According to r2SCAN, cubic CsHgMoS4 (#216) has a calculated density of 2.723 g/cm³, a mean NN distance of 2.600 angstrom, an a-axis lattice constant of 11.08 angstrom and an average distance from the Hg site to its 4 nearest neighbors of 2.606 angstrom. According to PBE, half-Heusler DyPtBi (remark: not the ground state) has a calculated density of 12.08 g/cm³, a mean NN distance of 2.936 angstrom, an a-axis lattice constant of 6.779 angstrom and an average distance from the Dy site to its 4 nearest neighbors of 2.936 angstrom. As measured, DyPtBi (F-43m) has a = 6.644 Å (single crystal).